First-principles data

CuInTe2 (space group I-42d)
functional: evGW@r²SCAN
calculated max. energy gap near EF: 0.528 eV
calculated energy gap between occupied and unoccupied states: 0.528 eV
measured: band gap = 0.95 eV (chalcopyrite, 298 K)

TiCl2 (space group Fmm2, no. 42), zirconium atom occupying a titanium lattice site, 1-in-12 replacement
functional: DD-RSH-CAM
calculated max. energy gap near EF: 1.224 eV
calculated energy gap between occupied and unoccupied states: 1.224 eV

GaAl4BN6 (space group P3, no. 143)
functional: evGW0@r²SCAN
calculated max. energy gap near EF: 5.830 eV
calculated energy gap between occupied and unoccupied states: 5.830 eV

β-cristobalite SiO2 (space group I-42d, no. 122), palladium atom occupying a silicon lattice site, 1-in-16 replacement
functional: GGA-PBEsol
calculated max. energy gap near EF: 2.705 eV
calculated energy gap between occupied and unoccupied states: 0.750 eV
measured: undoped SiO2 (amorphous, fused silica): band gap = 8.9 eV

Ag2InBSe4 (space group I-4), Ti substituting for In, 1 in 4
functional: r²SCANh
calculated max. energy gap near EF: 1.412 eV
calculated energy gap between occupied and unoccupied states: 1.412 eV
net spin magnetisation per cell: 1 μB
maximum spin magnetic moment on a single atom: 0.893 μB

Zn3S2Se (space group P31m, no. 157)
functional: MVS
calculated max. energy gap near EF: 3.097 eV
calculated energy gap between occupied and unoccupied states: 3.097 eV

K4Hf5O12 (space group P-3m1, no. 164)
functional: HSE
calculated max. energy gap near EF: 4.730 eV
calculated energy gap between occupied and unoccupied states: 4.730 eV

H6NC2OCl (space group P21/m, no. 11)
functional: HSE06+D3
calculated max. energy gap near EF: 5.851 eV
calculated energy gap between occupied and unoccupied states: 5.851 eV

Cs2TeCl4Br2 (space group I4/mmm)
functional: r²SCAN
calculated max. energy gap near EF: 2.475 eV
calculated energy gap between occupied and unoccupied states: 2.475 eV

Cs3RbCd2Pb2 (space group Pm), Tl substituting for Pb (site 2 of 2), 1 in 8
functional: HSE
calculated max. energy gap near EF: 0.371 eV
calculated energy gap between occupied and unoccupied states: 0.371 eV
net spin magnetisation per cell: 1 μB
maximum spin magnetic moment on a single atom: 0.128 μB

α-cristobalite GeO2, iron atom occupying a germanium lattice site, 1-in-8 replacement
functional: TM
calculated max. energy gap near EF: 1.071 eV
calculated energy gap between occupied and unoccupied states: 1.071 eV
measured: undoped GeO2 (amorphous): optical gap = 5.63 eV

15R-ZnS (space group R3m, no. 160), bismuth atom occupying a zinc lattice site (site 4 of 5), 1-in-15 replacement
functional: vdW-DF2
calculated max. energy gap near EF: 1.254 eV
calculated energy gap between occupied and unoccupied states: 0.000 eV
measured: undoped ZnS (cubic, F-43m): band gap = 3.8 eV (single crystal)

stannite-type Cu2HgSnSe4, iron atom occupying a tin lattice site, 1-in-4 replacement
functional: HSE
calculated max. energy gap near EF: 0.301 eV
calculated energy gap between occupied and unoccupied states: 0.000 eV
net spin magnetisation per cell: 4 μB
maximum spin magnetic moment on a single atom: 3.751 μB
measured: undoped Cu2HgSnSe4 (stannite, I-42m): band gap = 0.17 eV (300 K, direct)

alpha-As2Te3 (space group C2/m)
functional: HSE
calculated max. energy gap near EF: 0.831 eV
calculated energy gap between occupied and unoccupied states: 0.831 eV
measured: band gap = 0.43 eV

ordered Ga0.8Al0.2N (space group Imm2, no. 44)
functional: HISS
calculated max. energy gap near EF: 4.447 eV
calculated energy gap between occupied and unoccupied states: 4.447 eV
measured: Ga0.8Al0.2N (alloy, P63mc): optical gap = 3.88 eV (film, 298 K, n-type, on sapphire, transmission cut-off near 320 nm, optical transmission)

ZnMnSiO5 (space group P-1, no. 2), neutral manganese-on-zinc antisite, 32-atom host supercell
functional: TM
remark: not the ground state
calculated max. energy gap near EF: 0.677 eV
calculated energy gap between occupied and unoccupied states: 0.677 eV